ordered TiSe1.5Te0.5 in P-6m2; HSEsol; calculated band-gap energy 0.00 eV
Fe2Rh5Cu in I4/mmm; BEEF-vdW; magnetic moment 0.00 μB/atom
C5H8NO3PS in P21/c, under 1.5 GPa pressure; HSE06+D3(BJ); cell volume per atom 9.4 Å3/atom [experimental value: C5H8NO3PS (P21/c) at ambient pressure: volume 10.47 Å³/atom (180 K, diffraction)]
ordered Y2Si2.5Ge0.5 in C2/m, -1% uniaxial strain parallel to [001]; BEEF-vdW; density of states within about 0.2 eV of the Fermi energy 0.275 states/eV per atom